BeZnO2 [I-42d], +1.5% biaxial strain in the (100) plane / PBEsol on HSE06 bands with spin–orbit coupling / orientation-averaged electron mobility at room temperature 185.5 cm²/(V s) / mean mobility of electrons parallel to the strained plane at room temperature 180.5 cm²/(V s) / mobility of electrons along the normal to the strained plane at room temperature 195.7 cm²/(V s)
trigonal O2TeY2 [P-3m1, no. 164] / PBEsol on HSE06 bands with spin–orbit coupling / orientation-averaged electron mobility at room temperature 88.23 cm²/(V s) / electron mobility perpendicular to the c axis at room temperature 87.95 cm²/(V s) / electron mobility parallel to c at room temperature 88.79 cm²/(V s) / Tr(μ_h)/3 at room temperature 93.63 cm²/(V s) / mobility of holes parallel to the basal plane at room temperature 129.6 cm²/(V s) / c-axis μ_p at room temperature 21.67 cm²/(V s)
tetragonal ordered Ge0.25Si0.75 [P-4m2, no. 115] / PBEsol on HSE06 bands with spin–orbit coupling (remark: doubtful) / orientation-averaged electron mobility at room temperature 1909 cm²/(V s) / electron mobility perpendicular to the c axis at room temperature 1213 cm²/(V s) / electron mobility parallel to c at room temperature 3302 cm²/(V s) / Tr(μ_h)/3 at room temperature 978.4 cm²/(V s) / mobility of holes parallel to the basal plane at room temperature 984.5 cm²/(V s) / c-axis μ_p at room temperature 966.4 cm²/(V s)
trigonal BeSe2TeZn2 [P3m1, no. 156] / PBEsol on HSE06 bands with spin–orbit coupling / orientation-averaged electron mobility at room temperature 740.9 cm²/(V s) / electron mobility perpendicular to the c axis at room temperature 729.5 cm²/(V s) / electron mobility parallel to c at room temperature 763.8 cm²/(V s) / Tr(μ_h)/3 at room temperature 126.7 cm²/(V s) / mobility of holes parallel to the basal plane at room temperature 175.9 cm²/(V s) / c-axis μ_p at room temperature 28.08 cm²/(V s)
rhombohedral MgSe2Sr [R-3m, no. 166], +1% biaxial strain parallel to (0001) / PBEsol on HSE06 bands with spin–orbit coupling / orientation-averaged electron mobility at room temperature 194.0 cm²/(V s) / mean mobility of electrons parallel to the strained plane at room temperature 194.2 cm²/(V s) / mobility of electrons along the normal to the strained plane at room temperature 193.6 cm²/(V s) / Tr(μ_h)/3 at room temperature 42.32 cm²/(V s) / average hole mobility in the strained plane at room temperature 28.78 cm²/(V s) / component of the hole mobility tensor normal to the strained plane at room temperature 69.41 cm²/(V s)
Sc2Se2Te [Immm] / PBEsol on HSE06 bands with spin–orbit coupling / orientation-averaged electron mobility at room temperature 56.44 cm²/(V s) / mean mobility of electrons parallel to the strained plane at room temperature 63.59 cm²/(V s) / mobility of electrons along the normal to the strained plane at room temperature 42.16 cm²/(V s) / Tr(μ_h)/3 at room temperature 202.2 cm²/(V s) / average hole mobility in the strained plane at room temperature 147.7 cm²/(V s) / component of the hole mobility tensor normal to the strained plane at room temperature 311.0 cm²/(V s)
hexagonal BeKSb [P63/mmc, no. 194] / PBEsol on HSE06 bands with spin–orbit coupling (remark: doubtful) / orientation-averaged electron mobility at room temperature 81.51 cm²/(V s) / electron mobility perpendicular to the c axis at room temperature 99.52 cm²/(V s) / electron mobility parallel to c at room temperature 45.50 cm²/(V s) / Tr(μ_h)/3 at room temperature 124.3 cm²/(V s) / mobility of holes parallel to the basal plane at room temperature 180.8 cm²/(V s) / c-axis μ_p at room temperature 11.33 cm²/(V s)
rhombohedral AsInO3 [R3m, no. 160] / PBEsol on HSE06 bands with spin–orbit coupling / orientation-averaged electron mobility at room temperature 59.31 cm²/(V s) / electron mobility perpendicular to the c axis at room temperature 59.91 cm²/(V s) / electron mobility parallel to c at room temperature 58.09 cm²/(V s)
h-MgO / PBEsol on HSE06 bands with spin–orbit coupling / orientation-averaged electron mobility at room temperature 261.2 cm²/(V s) / electron mobility perpendicular to the c axis at room temperature 275.7 cm²/(V s) / electron mobility parallel to c at room temperature 232.2 cm²/(V s) / mean mobility of electrons parallel to the strained plane at room temperature 253.9 cm²/(V s) / mobility of electrons along the normal to the strained plane at room temperature 275.7 cm²/(V s); vs experimental value: MgO (Fm-3m): electron mobility 10 cm²/(V s); MgO (rocksalt, Fm-3m): electron mobility 10 cm²/(V s) (300 K, Hall mobility)
zinc-blende CdSe [F-43m, no. 216] / PBEsol on HSE06 bands with spin–orbit coupling / orientation-averaged electron mobility at room temperature 753.0 cm²/(V s) / mean mobility of electrons parallel to the strained plane at room temperature 753.0 cm²/(V s) / mobility of electrons along the normal to the strained plane at room temperature 753.0 cm²/(V s) / Tr(μ_h)/3 at room temperature 47.61 cm²/(V s) / average hole mobility in the strained plane at room temperature 47.61 cm²/(V s) / component of the hole mobility tensor normal to the strained plane at room temperature 47.61 cm²/(V s); vs experimental value: electron mobility 500 cm²/(V s) (β, single crystal, 300 K, largest measured, nearly pure), hole mobility 10 cm²/(V s) (zincblende, intrinsic)
trigonal HfN2Zn [P3m1, no. 156] / PBEsol on HSE06 bands with spin–orbit coupling / orientation-averaged electron mobility at room temperature 27.01 cm²/(V s) / electron mobility perpendicular to the c axis at room temperature 33.30 cm²/(V s) / electron mobility parallel to c at room temperature 14.45 cm²/(V s) / Tr(μ_h)/3 at room temperature 126.2 cm²/(V s) / mobility of holes parallel to the basal plane at room temperature 158.7 cm²/(V s) / c-axis μ_p at room temperature 61.24 cm²/(V s)
Ba2AuAs [Fm-3m] / PBEsol on HSE06 bands with spin–orbit coupling / orientation-averaged electron mobility at room temperature 408.8 cm²/(V s) / Tr(μ_h)/3 at room temperature 110.0 cm²/(V s)
orthorhombic Al2GaN3 [Imm2, no. 44], ε_[001] = +0.75%, uniaxial / PBEsol on HSE06 bands with spin–orbit coupling / orientation-averaged electron mobility at room temperature 540.7 cm²/(V s) / longitudinal electron mobility (parallel to stress, 300 K) 625.4 cm²/(V s) / average electron mobility perpendicular to the stress at room temperature 498.4 cm²/(V s) / Tr(μ_h)/3 at room temperature 45.49 cm²/(V s) / 300 K mobility of holes in the loading direction 28.90 cm²/(V s) / average hole mobility perpendicular to the stress at room temperature 53.78 cm²/(V s)
rhombohedral AlPSi [R3m, no. 160] / PBEsol on HSE06 bands with spin–orbit coupling / orientation-averaged electron mobility at room temperature 282.1 cm²/(V s) / electron mobility perpendicular to the c axis at room temperature 351.0 cm²/(V s) / mean mobility of electrons parallel to the strained plane at room temperature 247.7 cm²/(V s) / mobility of electrons along the normal to the strained plane at room temperature 351.0 cm²/(V s) / Tr(μ_h)/3 at room temperature 195.0 cm²/(V s) / mobility of holes parallel to the basal plane at room temperature 253.3 cm²/(V s)
AlBNP [P3m1], at 20 GPa / PBEsol on HSE06 bands with spin–orbit coupling / orientation-averaged electron mobility at room temperature 406.8 cm²/(V s) / electron mobility perpendicular to the c axis at room temperature 357.8 cm²/(V s) / electron mobility parallel to c at room temperature 504.7 cm²/(V s) / Tr(μ_h)/3 at room temperature 212.8 cm²/(V s) / mobility of holes parallel to the basal plane at room temperature 289.4 cm²/(V s) / c-axis μ_p at room temperature 59.55 cm²/(V s)
GaAlN2 [P4/mmm], -1% biaxial strain in the (100) plane / PBEsol on HSE06 bands with spin–orbit coupling / orientation-averaged electron mobility at room temperature 1060 cm²/(V s) / mean mobility of electrons parallel to the strained plane at room temperature 1116 cm²/(V s) / mobility of electrons along the normal to the strained plane at room temperature 950.0 cm²/(V s) / Tr(μ_h)/3 at room temperature 80.58 cm²/(V s) / average hole mobility in the strained plane at room temperature 101.1 cm²/(V s) / component of the hole mobility tensor normal to the strained plane at room temperature 39.50 cm²/(V s); vs experimental value: Al0.5Ga0.5N (alloy, P63mc): electron mobility 33.6 cm²/(V s) (film, doped, 1.4e+18 carriers per cm³, 295 K, Hall mobility, van der Pauw Hall effect); Al0.5Ga0.5N (alloy, wurtzite, P63mc): hole mobility 2.7 cm²/(V s) (film, 2.2e+17 carriers per cm³, p-type, Mg-doped, on AlN/sapphire template)
cubic IrSiTa [F-43m, no. 216], ε_[111] = -4.5%, uniaxial / PBEsol on HSE06 bands with spin–orbit coupling / orientation-averaged electron mobility at room temperature 651.0 cm²/(V s) / longitudinal electron mobility (parallel to stress, 300 K) 634.5 cm²/(V s) / average electron mobility perpendicular to the stress at room temperature 659.3 cm²/(V s) / Tr(μ_h)/3 at room temperature 126.6 cm²/(V s) / 300 K mobility of holes in the loading direction 127.8 cm²/(V s) / average hole mobility perpendicular to the stress at room temperature 126.0 cm²/(V s)
orthorhombic S2SeY2 [Immm, no. 71] / PBEsol on HSE06 bands with spin–orbit coupling / orientation-averaged electron mobility at room temperature 54.94 cm²/(V s) / Tr(μ_h)/3 at room temperature 28.98 cm²/(V s)
trigonal Se [P3121, no. 152] / PBEsol on HSE06 bands with spin–orbit coupling / orientation-averaged electron mobility at room temperature 534.0 cm²/(V s) / electron mobility perpendicular to the c axis at room temperature 385.9 cm²/(V s) / electron mobility parallel to c at room temperature 830.1 cm²/(V s) / Tr(μ_h)/3 at room temperature 73.27 cm²/(V s) / mobility of holes parallel to the basal plane at room temperature 48.55 cm²/(V s) / c-axis μ_p at room temperature 122.7 cm²/(V s); vs experimental value: electron mobility 2 cm²/(V s) (293 K), hole mobility 5 cm²/(V s) (trigonal, approximate value), hole mobility 0.15 cm²/(V s) (trigonal, single crystal, 1e+14 carriers per cm³, 298 K, Hall mobility, approximate, thermally activated mobility, not lattice-limited, Hall effect and conductivity), hole mobility 28 cm²/(V s) (single crystal, along c, 300 K, magnetoconductivity up to 30 kG)
CdZnTe2 [R3m] / PBEsol on HSE06 bands with spin–orbit coupling / orientation-averaged electron mobility at room temperature 1113 cm²/(V s) / electron mobility perpendicular to the c axis at room temperature 1122 cm²/(V s) / electron mobility parallel to c at room temperature 1095 cm²/(V s) / Tr(μ_h)/3 at room temperature 141.8 cm²/(V s) / mobility of holes parallel to the basal plane at room temperature 179.1 cm²/(V s) / c-axis μ_p at room temperature 67.01 cm²/(V s)
trigonal AlGa2P3 [P3m1, no. 156] / PBEsol on HSE06 bands with spin–orbit coupling / orientation-averaged electron mobility at room temperature 324.8 cm²/(V s) / electron mobility perpendicular to the c axis at room temperature 323.5 cm²/(V s) / electron mobility parallel to c at room temperature 327.5 cm²/(V s) / Tr(μ_h)/3 at room temperature 184.1 cm²/(V s) / mobility of holes parallel to the basal plane at room temperature 202.1 cm²/(V s) / c-axis μ_p at room temperature 147.9 cm²/(V s)
tetragonal ordered Si0.5Ge0.5 [P-4m2, no. 115], ε_[100] = +2%, uniaxial / PBEsol on HSE06 bands with spin–orbit coupling (remark: doubtful) / orientation-averaged electron mobility at room temperature 944.6 cm²/(V s) / longitudinal electron mobility (parallel to stress, 300 K) 1616 cm²/(V s) / average electron mobility perpendicular to the stress at room temperature 608.9 cm²/(V s) / Tr(μ_h)/3 at room temperature 2584 cm²/(V s) / 300 K mobility of holes in the loading direction 983.6 cm²/(V s) / average hole mobility perpendicular to the stress at room temperature 3384 cm²/(V s)
tetragonal BeH2 [I-42d, no. 122], ε_[100] = -3.6%, uniaxial / PBEsol on HSE06 bands with spin–orbit coupling / orientation-averaged electron mobility at room temperature 209.4 cm²/(V s) / longitudinal electron mobility (parallel to stress, 300 K) 188.5 cm²/(V s) / average electron mobility perpendicular to the stress at room temperature 219.8 cm²/(V s) / Tr(μ_h)/3 at room temperature 55.13 cm²/(V s) / 300 K mobility of holes in the loading direction 51.67 cm²/(V s) / average hole mobility perpendicular to the stress at room temperature 56.86 cm²/(V s)
Sn2GeSi [P-4m2] / PBEsol on HSE06 bands with spin–orbit coupling / orientation-averaged electron mobility at room temperature 14290 cm²/(V s) / electron mobility perpendicular to the c axis at room temperature 13440 cm²/(V s) / electron mobility parallel to c at room temperature 15980 cm²/(V s) / mobility of holes parallel to the basal plane at room temperature 1508 cm²/(V s)
tetragonal B2NP [I-42d, no. 122] / PBEsol on HSE06 bands with spin–orbit coupling / orientation-averaged electron mobility at room temperature 684.1 cm²/(V s) / electron mobility perpendicular to the c axis at room temperature 794.1 cm²/(V s) / electron mobility parallel to c at room temperature 464.0 cm²/(V s) / mean mobility of electrons parallel to the strained plane at room temperature 794.1 cm²/(V s) / mobility of electrons along the normal to the strained plane at room temperature 464.0 cm²/(V s) / Tr(μ_h)/3 at room temperature 120.6 cm²/(V s)
HfZrN2O [I4mm] / PBEsol on HSE06 bands with spin–orbit coupling / orientation-averaged electron mobility at room temperature 183.1 cm²/(V s) / electron mobility perpendicular to the c axis at room temperature 273.5 cm²/(V s) / electron mobility parallel to c at room temperature 2.124 cm²/(V s) / Tr(μ_h)/3 at room temperature 73.24 cm²/(V s) / mobility of holes parallel to the basal plane at room temperature 109.6 cm²/(V s) / c-axis μ_p at room temperature 0.532 cm²/(V s)
tetragonal ordered Ge0.125Si0.875 [I-42m, no. 121] / PBEsol on HSE06 bands with spin–orbit coupling (remark: doubtful) / orientation-averaged electron mobility at room temperature 850.2 cm²/(V s) / electron mobility perpendicular to the c axis at room temperature 653.6 cm²/(V s) / electron mobility parallel to c at room temperature 1244 cm²/(V s) / mean mobility of electrons parallel to the strained plane at room temperature 653.6 cm²/(V s) / mobility of electrons along the normal to the strained plane at room temperature 1244 cm²/(V s) / Tr(μ_h)/3 at room temperature 758.1 cm²/(V s)
4H-SiC [P63mc], -3.6% biaxial strain in the (0001) plane / PBEsol on HSE06 bands with spin–orbit coupling / orientation-averaged electron mobility at room temperature 1378 cm²/(V s) / mobility of electrons along the normal to the strained plane at room temperature 1653 cm²/(V s) / Tr(μ_h)/3 at room temperature 133.6 cm²/(V s) / average hole mobility in the strained plane at room temperature 148.8 cm²/(V s) / component of the hole mobility tensor normal to the strained plane at room temperature 103.2 cm²/(V s); vs experimental value: SiC (4H, P63mc): electron mobility 1000 cm²/(V s) (298 K, undoped); unstrained SiC (4H, P63mc): hole mobility 115 cm²/(V s) (298 K)
tetragonal ordered Mg0.5Zn0.5O [P-4m2, no. 115], ε_[001] = -1%, uniaxial / PBEsol on HSE06 bands with spin–orbit coupling / orientation-averaged electron mobility at room temperature 217.8 cm²/(V s) / longitudinal electron mobility (parallel to stress, 300 K) 213.7 cm²/(V s) / average electron mobility perpendicular to the stress at room temperature 219.9 cm²/(V s)
ZrPdSn [F-43m] / PBEsol on HSE06 bands with spin–orbit coupling / orientation-averaged electron mobility at room temperature 242.4 cm²/(V s) / mean mobility of electrons parallel to the strained plane at room temperature 242.4 cm²/(V s) / mobility of electrons along the normal to the strained plane at room temperature 242.4 cm²/(V s) / Tr(μ_h)/3 at room temperature 121.4 cm²/(V s) / average hole mobility in the strained plane at room temperature 121.4 cm²/(V s) / component of the hole mobility tensor normal to the strained plane at room temperature 121.4 cm²/(V s)
trigonal MgSe2Sn [P-3m1, no. 164] / PBEsol on HSE06 bands with spin–orbit coupling / orientation-averaged electron mobility at room temperature 79.44 cm²/(V s) / electron mobility perpendicular to the c axis at room temperature 53.73 cm²/(V s) / electron mobility parallel to c at room temperature 130.8 cm²/(V s) / Tr(μ_h)/3 at room temperature 114.8 cm²/(V s) / mobility of holes parallel to the basal plane at room temperature 69.14 cm²/(V s) / c-axis μ_p at room temperature 206.2 cm²/(V s)
zinc-blende BeS [F-43m], +1% biaxial strain in the (111) plane / PBEsol on HSE06 bands with spin–orbit coupling / orientation-averaged electron mobility at room temperature 450.5 cm²/(V s) / mean mobility of electrons parallel to the strained plane at room temperature 452.1 cm²/(V s) / mobility of electrons along the normal to the strained plane at room temperature 447.4 cm²/(V s) / Tr(μ_h)/3 at room temperature 174.4 cm²/(V s) / average hole mobility in the strained plane at room temperature 84.83 cm²/(V s) / component of the hole mobility tensor normal to the strained plane at room temperature 353.6 cm²/(V s)